DFT results

* Mg$_3$PbO$_4$ (I4mm, no. 107): PBE+D3(BJ) average volume per atom 16.4 Å3/atom
* Hf$_2$Sn$_2$S$_5$O$_3$ (Cm, no. 8): SevenNet-l3i5 (machine-learned potential) average volume per atom 19.1 Å3/atom
* Ga$_2$TeSe (P3m1, no. 156): MACE-MPA-0+D3(BJ) (machine-learned potential) average volume per atom 26.9 Å3/atom
* tantalum(V) oxide (Cmmm, no. 65): LDA average volume per atom 13.5 Å3/atom; vs experiment: Ta2O5 (Pmmm): volume = 12.73 Å³/atom (diffraction)
* rock-salt SrS (Fm-3m): PBE average volume per atom 27.9 Å3/atom; vs experiment: volume = 27.26 Å³/atom (diffraction)
* cubic strontium fluoride (Fm-3m, no. 225): vdW-DF average volume per atom 17.6 Å3/atom; vs experiment: volume = 15.54 Å³/atom (diffraction)
* barium tellurite (P2$_1$/m, no. 11): MACE-MPA-0 (machine-learned potential) average volume per atom 19.6 Å3/atom; vs experiment: volume = 18.76 Å³/atom (diffraction)
* SnPbSi$_3$CGe$_4$ (Cm, no. 8): PBE average volume per atom 22.3 Å3/atom
* AlIn$_5$P$_3$As$_3$ (Cm, no. 8): r²SCAN average volume per atom 26.1 Å3/atom
* PtTe (R-3m): SevenNet-l3i5 (machine-learned potential) average volume per atom 23.7 Å3/atom; vs experiment: volume = 22.65 Å³/atom (diffraction)
* WMoN2 (P3m1): SevenNet-l3i5 (machine-learned potential) average volume per atom 10.4 Å3/atom
* zincblende cadmium(II) sulfide: PET-OMAD-S+D3(BJ) (machine-learned potential) average volume per atom 24.0 Å3/atom; vs experiment: volume = 24.81 Å³/atom (diffraction)
* corundum-type titanium sesquioxide: SevenNet-l3i5 (machine-learned potential) average volume per atom 10.6 Å3/atom; vs experiment: volume = 10.53 Å³/atom (diffraction)
* 2H-LiNbS2 (P63/mmc): PBEsol average volume per atom 15.4 Å3/atom; vs experiment: volume = 15.49 Å³/atom (diffraction)
* palladium diselenide (Pa-3, no. 205): PBE average volume per atom 20.5 Å3/atom; vs experiment: PdSe2 (Pbca): volume = 21.20 Å³/atom (diffraction)
* In$_3$GaTe$_4$ (I422, no. 97): r²SCAN average volume per atom 32.2 Å3/atom